When tin incorporated on the lead sublattice (site 1 of 2) in SrCaPb2Te4 (No. 10) (1-in-8 replacement) is calculated with vdW-DF (remark: doubtful: it includes the strain energy of another functional's geometry), the substitution energy is 0.4 eV.
When Ni7Si3 (No. 12) is calculated with DFT (PBEsol), the volume is 11 Å³ per atom.
We ran TASK on a gold substitutional in hexagonal diamond elemental silicon (No. 194) (1-in-48 replacement) and found that its net spin moment of the cell is 1.001 μB and its largest spin moment on one atom is 0.135 μB.
When Pb4SnS4Se (No. 44) is calculated with HISS+SOC, the theoretical band gap is 0.3 eV.
When indium incorporated on the germanium sublattice (site 6 of 8) in Sn5Ge8Si (No. 44) (1-in-16 replacement) is calculated with DFT-LDA, the density of states within about 0.4 eV of the Fermi level is 0.119 states/eV per atom.
When arsenic incorporated on the phosphorus sublattice in BaMnFeP2 (No. 119) (1-in-10 replacement) is calculated with MACE-MPA-0 (machine-learned potential), the substitution energy is 0.6 eV.
When CuFeSb (No. 160) is calculated with hybrid DFT (HSE06) (remark: doubtful: it includes the strain energy of another functional's geometry), the formation energy is 0.0 eV per atom.
We ran MACE-MPA-0 (machine-learned potential) on Au substituting for Ag in KAgF6 (R-3m) (1 in 4) and found that its substitution energy is -1.3 eV.
We ran DFT-LDA on FeIr2Rh (No. 139) and found that its net magnetic moment is 0.7 μB per atom.
We ran hybrid DFT (HSE06) on a neutral As vacancy (site 3 of 7) in In5Ga2As7 (R3m) (42-atom cell) and found that its theoretical widest gap near the Fermi level is 0.242 eV and its theoretical gap between filled and empty levels is 0.000 eV.
When ZrPd2O6(11-20) (No. 162) (10.2 Å thin film) is calculated with r²SCAN+D3(BJ), the surface energy is 2.0 J/m².
When a sheet of Sb4S2SeTe3 (No. 8) (N = 2 layers) is calculated with DFT-LDA (remark: doubtful), the electron affinity is 5.9 eV.
We ran SevenNet-l3i5 (machine-learned potential) on VW3N4 (Imm2) (remark: without LO-TO splitting) and found that its highest zone-center phonon frequency is 568 cm⁻¹.
When cadmium incorporated on the gallium sublattice in TiMo2GaC2 (No. 194) (1-in-8 replacement) is calculated with DFT (r2SCAN), the lattice constant a is 2.995 Å, the lattice constant c is 18.73 Å, the mean distance from the doped site to its 12 nearest neighbours is 2.919 Å and the change in volume per atom is 0.828 %.
When a neutral zirconium vacancy in ZrNiInSe3 (No. 63) (supercell size: 36 atoms) is calculated with HISS, the density of states within about 0.4 eV of the Fermi level is 0.367 states/eV per atom.
When iridium incorporated on the cobalt sublattice in CoNi (No. 141) (1-in-16 replacement) is calculated with SevenNet-0 (machine-learned potential), the substitution energy is 0.1 eV.
As measured, undoped LiO (P63/mmc) has an optical gap of 3.0 eV (powder, 295 K, UV/Vis diffuse reflectance). We ran hybrid DFT (HSE06) on sodium incorporated on the lithium sublattice (site 1 of 2) in hexagonal dilithium peroxide (No. 194) (1-in-36 replacement) and found that its theoretical widest gap near the Fermi level is 4.637 eV and its theoretical gap between filled and empty levels is 4.637 eV.
We ran r²SCAN+SOC on AlBiS2(11-20) (No. 166) (8.7 Å thin film) (remark: doubtful: it includes the strain energy of another functional's geometry) and found that its surface energy is 0.5 J/m².
We ran r²SCAN0 on a neutral gallium vacancy (site 3 of 3) in Ga5AlN5As (No. 143) (supercell size: 36 atoms) and found that its theoretical widest gap near the Fermi level is 1.289 eV, its theoretical gap between filled and empty levels is 0.920 eV, its net spin moment of the cell is 3 μB and its largest spin moment on one atom is 0.640 μB.
When Sn substituting for P in Cs3BP2 (C2/c) (1 in 8) is calculated with DFT (PBEsol), the net spin moment of the cell is 1 μB and the largest spin moment on one atom is 0.241 μB.
We ran DFT-LDA on Y3Rh2NiIn3(10-10) (No. 189) (19.3 Å thin film) and found that its density of states within about 0.2 eV of the Fermi level is 0.647 states/eV per atom.
We ran HSEsol on the (010) surface of InGa2AsSb2 (Cm) (6.5 Å film) and found that its ionization potential is 5.1 eV.
When a neutral Pt vacancy in NbPtPd4 (Cmmm) (36-atom cell) is calculated with mBEEF, the density of states within about 0.4 eV of the Fermi level is 0.644 states/eV per atom.
When a (11-20) film of LaAuAs (about 9 Å thick (on the ordered crystal's own axes)) is calculated with rev-vdW-DF2, the work function is 4.3 eV.
We ran DFT (PBEsol) on TiTa3Nb2Ge3 (No. 146) and found that its volume is 18 Å³ per atom.
When a (101) film of Hf3Ru2Pd (around 12 Å thick, {310} surface in the parent cubic setting, substitutional Os on the outermost Ru sites) is calculated with DFT (PBEsol), the mean distance to the nearest neighbour is 2.690 Å, the height between the outermost atoms is 10.70 Å and the distance from a replaced site to the nearest atom of the rest of the film is 2.567 Å.
When Ca2H3Br(10-10) (No. 164) (10.0 Å thin film) is calculated with GW (G0W0 from r²SCAN) (remark: doubtful), the theoretical band gap is 4.0 eV.
In experiments on Ag (Fm-3m), the refractive index is 0.13 (at 633 nm). We ran DFT (r2SCAN) on Ag (Im-3m) and found that its reflectance at 589 nm is 95.87 % and its refractive index at 589 nm is 0.109.
We ran DFT-LDA on the (100) surface of CsIO3 (Pmn21) (13.1 Å film) and found that its ionization potential is 6.2 eV.
When Pb4Cd2Sn2AsTe7 (No. 1) (pair in the close arrangement) is calculated with TM (remark: doubtful: it includes the strain energy of another functional's geometry), the interaction energy of the pair (negative for attraction) is 0.084 eV.
We ran rSCAN on CoPtSi (No. 129) and found that its density of states within about 0.4 eV of the Fermi level is 0.793 states/eV per atom.
We ran TM on Ni4GeSi (No. 99) and found that its density of states within about 0.4 eV of the Fermi level is 0.310 states/eV per atom.